Simulation summary

## ScInS₃ [I4₁/amd]
DD-RSH-CAM with spin-orbit coupling results
calculated DD-RSH-CAM minimum direct gap minus fundamental gap: 0.00 eV

## calcium metastannate [Cmcm]
r2SCAN meta-GGA results
modulus of elasticity in shear: 78 GPa
Young's modulus: 200 GPa
measured: CaSnO3 (Pnma): shear modulus 89.3 GPa (powder, ultrasonic interferometry)

## (110)-oriented ScTeSe₄ surface [C2/m]
r2SCAN+rVV10 results
γ_surf: 0.21 J/m^2

## ScRhO₃ [P2₁/c]
r2SCAN meta-GGA results
B_0: 215 GPa

## (001)-oriented Mg₄NiPb surface [Immm], treated as non-magnetic
r2SCAN meta-GGA results
γ_surf: 0.48 J/m^2

## ilmenite-type MnGeO3 [R-3]
r2SCAN meta-GGA results
B_0: 186 GPa

## (101̄1)-oriented titanium monosulphide surface [P6̄m2]
the study of adsorption in HSE06+D4 (starting from r2SCAN's structures) results
ΔE_ads(OH) at the HSE06-D4 level: -2.75 eV
HSE06+D4 adsorption energy of chlorine: -3.21 eV
ΔΔE_ads(Cl − OH) with the D4-corrected HSE06 hybrid functional: -0.46 eV

## Nb₂₇O [I4/mmm], treated as non-magnetic
r2SCAN meta-GGA results
ΔE_f: -0.16 eV/atom